Computed values

According to r2SCAN meta-GGA, FeTaN2 in P63/mmc has a volume of 10.0 Å³ per atom.

At the r2SCAN+rVV10 level, CuPN2 in I-42d shows a volume of 9.5 Å³ per atom.

According to rev-vdW-DF2, Rh3InBi2 in P6/mmm has a volume of 21.1 Å³ per atom.

At the r2SCAN meta-GGA level, ScTi2B4C in P63/mmc shows a volume of 9.5 Å³ per atom.

According to HSEsol, YTa2O5N in Pna21 has a volume of 11.9 Å³ per atom.

At the r2SCAN meta-GGA level, GaGe in Cmcm shows a volume of 21.0 Å³ per atom.

According to r2SCAN+U, YTiO3 in Cc has a volume of 12.8 Å³ per atom. Experimentally, YTiO3 (Pnma) has a volume of 11.55 Å³/atom (293 K, diffraction).

At the r2SCAN meta-GGA level, KTaSb2O6 in P-3m1 shows a volume of 19.8 Å³ per atom.

At the r2SCAN meta-GGA level, Sc3MnCo4Ru4Al4 in P-43m shows a volume of 13.7 Å³ per atom.

According to r2SCAN meta-GGA, Ca2MgPd6 in Fm-3m has a volume of 18.5 Å³ per atom.

According to r2SCAN meta-GGA, DyMgGa in P-62m has a volume of 22.3 Å³ per atom.

At the r2SCAN meta-GGA level, Pr2MgNiO6 in R-3 shows a volume of 11.2 Å³ per atom.